DFT results

rock-salt silver(I) fluoride
functional: WC
calculated E_gap: 0.00 eV
expt.: band gap 2.8 eV (4.8 K)

triclinic In2 O5 P1 (space group No. 2)
functional: GGA-PBEsol
calculated E_gap: 2.24 eV

AlN (space group F-43m)
functional: AM05
calculated E_gap: 3.17 eV
expt.: band gap 5.4 eV (zincblende, 0 K)

rhombohedral Cd1 O6 Sn2 Zn1 (space group No. 146), -0.5% biaxial strain in the (0001) plane
functional: GGA-PBE
calculated E_gap: 1.12 eV